crystal & space group & system & functional & remark & result & experiment \\
\hline
Cu2O & Pn-3m & +2.4% biaxial strain in the (111) plane, other dimensions held & HSEsol & - & calculated band gap 1.90 eV & unstrained Cu2O (Pn-3m): band gap 2.1 eV (298 K) \\
GaInY$_3$N$_5$ & R3m & - & PBE & doubtful: it includes the strain energy of another functional's geometry & formation energy -0.94 eV/atom & - \\
Pd$_9$Fe & P$\bar{6}$m2 & - & PET-OMat-S (machine-learned potential) & without LO-TO splitting & highest zone-center phonon frequency 262 cm-1 & - \\
In4P3As & Cm & - & r2SCAN & - & mean electron effective mass 0.06 m_e & - \\
InScN$_2$ & P4/mmm & - & r2SCAN & - & mean electron effective mass 0.13 m_e & - \\
NbTi & I4$_1$/amd & - & TPSS & doubtful: it includes the strain energy of another functional's geometry & energy relative to the Cmmm order -0.194 meV/atom & - \\
B2 CoAl & Pm-3m & - & AM05 & - & density of states within about 0.2 eV of the Fermi level 0.425 states/eV per atom; mean Fermi velocity 3.283 10⁵ m/s & - \\
LiCdN & P21/c & - & SevenNet-l3i5+D3(BJ) (machine-learned potential) & - & bulk modulus 59 GPa & - \\
InBPAs & R3m & - & HSEsol+SOC & - & calculated band gap 0.59 eV & - \\
TaW$_3$S$_4$Se$_4$ & P$\bar{6}$m2 & constrained to the W$_3$VS$_4$Se$_4$ lattice & PBE & doubtful & density of states within about 0.4 eV of the Fermi level 0.212 states/eV per atom & - \\
2H-AlCuO$_2$ & P6$_3$/mmc & - & PBEsol & - & lowest optical phonon at the zone centre (negative if imaginary) 72.39 cm⁻¹; mean electronic relative permittivity 5.652; long-wavelength refractive index (mean over directions) 2.377; birefringence (extraordinary less ordinary index) -0.348 & AlCuO2 (R-3m): electronic permittivity 5.1 (single crystal, in the basal plane, fit to refractive-index dispersion from interference fringes) \\
LaCuTi2O6 & P4/mmm & - & PBE & - & lattice constant a 3.866 Å; lattice constant c 7.892 Å; density 5.548 g/cm³; mean distance to the nearest neighbour 2.090 Å & - \\